Simulation summary

trigonal Ag₂AuCl₃ in P3̄m1 was studied in GGA-PBEsol, where its formation energy from the elements equals -0.20 eV per atom.
Within GGA-PBEsol, trigonal InGaAlAs₃ in P3m1 (under +3.6% shear between [0001] and [112̄0]) is found to have a strain energy of 3.064 meV per atom and a shear stress of 1.111 GPa.
Within GGA-PBE, HfTiSi2 in Cmmm is found to have a lattice constant a of 3.779 Å, a lattice parameter b of 4.526 Å, a length of lattice vector c of 7.585 Å, a density of 7.233 g/cm³ and a nearest-neighbor distance averaged over all atoms of 2.643 Å.
Ta5CO4 in R-3m (at 3 GPa) was studied in GGA-PBE, where its cell volume per atom equals 11.0 Å³/atom.
Within HSE, tetragonal LiBeP in P4/nmm (biaxial ε∥ = +1.5%, (001) plane) is found to have a calculated minimum direct band gap of 2.301 eV.
Within GGA-PBE, orthorhombic Ta₂O₅ in Pmmn (biaxial ε∥ = +0.75%, (010) plane) is found to have a lattice constant a of 3.899 Å, a lattice parameter b of 13.04 Å, a length of lattice vector c of 3.934 Å, a density of 7.335 g/cm³, a nearest-neighbor distance averaged over all atoms of 1.915 Å and a min. Ta–1NN distance of 1.864 Å. Experiment gives unstrained Ta2O5 (rhombic) a density of 8.2 g/cm³.
Within GGA-PBE, NaTmO2 in I41/amd (+3% biaxial strain in the (001) plane) is found to have a net spin moment of 0.50 μB per atom.
cubic Y₃AlN₄ in P4̄3m was studied in LDA, where its calculated minimum direct band gap equals 0.634 eV.
Within GGA-PBEsol, NaAg2Br2I in P3m1 (+3% biaxial strain in the (11-20) plane) is found to have a cell volume per atom of 26.2 Å³/atom.
half-Heusler YPdBi in F-43m was studied in r²SCAN, where its Voigt-Reuss-Hill Poisson ratio ν_VRH equals 0.292, its vL (polycrystal) equals 3.977 km s⁻¹, its transverse elastic wave velocity in the polycrystal equals 2.155 km s⁻¹ and its elastic Debye temperature θD equals 245.1 K.
Within GGA-PBE, nickeline (NiAs) in P6₃/mmc (biaxial ε∥ = -3%, (0001) plane) is found to have a DOS within ~0.2 eV of EF of 0.524 states/eV per atom and an average in-plane normal stress (+ tensile, − compressive) of -6.720 GPa.
Within HSE, trigonal In₂Ga₂Se₃Te in P3m1 is found to have a calculated minimum direct band gap of 0.579 eV.
trigonal GePbCSn in P3m1 was studied in GGA-PBEsol, where its DOS within ~0.2 eV of EF equals 0.355 states/eV per atom.
beta-GaAlO3 in C2/m was studied in GGA-PBE, where its cell volume per atom equals 10.2 Å³/atom.
tetragonal Ag₂HgI₄ (biaxial ε∥ = +2.4%, (001) plane) was studied in HSE06@PBE, where its calculated bandgap energy equals 2.16 eV. Measurements on Ag2HgI4 (I-4) find a band gap of 2.45 eV (nanostructure, diffuse reflectance).
A two-dimensional crystal of Ta₄ReS₁₀ was studied in GGA-PBE, where its workfunction equals 5.69 eV.
Within B3LYP, ScN in P63mc (on the lattice of InN) is found to have a calculated minimum direct band gap of 4.486 eV. Experimentally, unstrained ScN (rock-salt, Fm-3m) has a smallest direct gap of 2.1 eV.
Within CHGNet 0.3.0 (machine-learned potential), trigonal Si₃Ge₂Sn in P3m1 (ε_[0001] = -0.5%, uniaxial) is found to have a strain energy of 0.115 meV per atom and a uniaxial stress (+ tensile, − compressive) of -0.178 GPa.
monoclinic NbSe₂Br₂ in C2/m (under biaxial strain of +3.6% in the (001) plane, other dimensions fixed) was studied in r2SCAN+D3(BJ)-ATM (remark: doubtful), where its mean high-frequency relative permittivity equals 6.194 and its static refractive index n(0) averaged over directions equals 2.489.
hexagonal Na₆MnTe₄ in P6₃mc (ferromagnetic (0001) sheets with alternating magnetization) was studied in SCAN, where its calculated minimum direct band gap equals 2.207 eV.
trigonal PbSiN₂ in P3m1 (biaxial ε∥ = +1%, (0001) plane) was studied in r2SCAN+rVV10, where its cell volume per atom equals 15.4 Å³/atom.
high-temperature clinoenstatite (MgSiO₃) in C2/c (+2% [001] uniaxial strain, lateral dimensions fixed) was studied in GGA-PBE, where its nearest-neighbor distance averaged over all atoms equals 1.722 Å, its min. Si–1NN distance equals 1.619 Å and its maximum distance from Si to its first-shell neighbors equals 1.698 Å.
Within GFN1-xTB (tight binding), rhombohedral Ga₃AlAs₄ in R3m is found to have a cell volume per atom of 23.4 Å³/atom.
GaAs in F-43m (on the lattice of GaP) was studied in PBE0, where its calculated minimum direct band gap equals 2.924 eV. When unstrained GaAs (sphalerite, F-43m) is measured, the band gap is 1.42 eV (298 K).
Within GW (G0W0@LDA), cubic BaTiO₃ in Pm3̄m (initialized in Pm-3m symmetry) is found to have a calculated bandgap energy of 3.09 eV. In the lab, it shows a band gap of 3.41 eV (thermal gap from high-temperature equilibrium conductivity (above 600 C), conductivity minimum vs PO2).
CsPbBrCl2 in P4/mmm (-3% biaxial strain in the (100) plane) was studied in r²SCAN (remark: doubtful: the result may have an error that comes from the set-up or the analysis), where its conduction-band effective mass equals 0.23 m₀.
Within GLLB-SC, rhombohedral Sn₃S₂Se₄ in R3 (2 GPa) is found to have a calculated bandgap energy of 0.90 eV.
Ni2PdSn in Fm-3m (on the lattice of Ni2CuSn) was studied in LDA, where its DOS within ~0.2 eV of EF equals 0.508 states/eV per atom, its average Fermi velocity equals 6.472 10⁵ m/s and its largest local magnetic moment (spin contribution) equals 0.000 μ_B.
Within HSEsol, rhombohedral BaSrTi₂O₆ in R3m (biaxial ε∥ = -2%, (0001) plane) is found to have a calculated minimum direct band gap of 3.361 eV. Experimentally, BaSrTi2O6 (alloy, Pm-3m) has a smallest direct gap of 3.96 eV (film, optical transmittance).
Within LDA, tetragonal SnGeO₂ in P4/nmm is found to have a cell volume per atom of 15.0 Å³/atom.
monoclinic Al₆Se₇ in P2₁/m was studied in PET-MAD-S 1.6 (machine-learned potential), where its cell volume per atom equals 21.3 Å³/atom.
CdHgS2 in P-4m2 was studied in rSCAN, where its calculated bandgap energy equals 0.65 eV.